Simulation summary

PdNiIn3 (P3m1, trigonal), ε_[0001] = -0.75%, uniaxial by PET-OMAD-S (machine-learned potential) → volume per atom 18 Å3/atom
θ-TaN by DFT (PBE) → volume per atom 11 Å3/atom [measured: volume 10.78 Å³/atom (diffraction)]
In2PSb (R3m, rhombohedral), under biaxial strain of +1.6% in the (11-20) plane by DFT (PBEsol) → volume per atom 30 Å3/atom
LiMn2O3 (C2/c, monoclinic) by DFT (PBEsol) (remark: not the ground state) → volume per atom 9 Å3/atom
ZrCu (Pm-3m) by EAM (force field) → volume per atom 16 Å3/atom
ZnPbSn2O6 (Cm, monoclinic) by DFT (PBE) → volume per atom 17 Å3/atom
wurtzite InSb (P63mc), started as wurtzite by DFT (PBE) → volume per atom 37 Å3/atom [measured: InSb (F-43m): volume 33.98 Å³/atom (diffraction)]
Co5Pd3 (C2/m, monoclinic), ε_[010] = -1.5%, uniaxial by MEAM (force field) → volume per atom 13 Å3/atom
HfTa2 (Fd-3m) by r2SCAN meta-GGA → volume per atom 20 Å3/atom
B4NPAs2 (Pmm2, orthorhombic), under 6 GPa by DFT-LDA → volume per atom 13 Å3/atom
La7Ni3 (P6_3mc, hexagonal) by MACE-MPA-0 (machine-learned potential) → volume per atom 29 Å3/atom [measured: volume 28.83 Å³/atom (diffraction)]
TaWTi (P3m1) by DFT (PBE) → volume per atom 18 Å3/atom
CrFeCl4 (Cm, monoclinic), under biaxial strain of +2.4% in the (001) plane by DFT-LDA → volume per atom 20 Å3/atom
Hf3V2N5 (R-3m, rhombohedral), under biaxial strain of +1% in the (0001) plane by SevenNet-0 (machine-learned potential) → volume per atom 11 Å3/atom
CaLaNi2O6 (Fm-3m) by MACE-MPA-0 (machine-learned potential) → volume per atom 11 Å3/atom
Fe2CoPd5 (P4/mmm, tetragonal), under biaxial strain of +0.75% in the (100) plane by DFT (PBEsol) → volume per atom 14 Å3/atom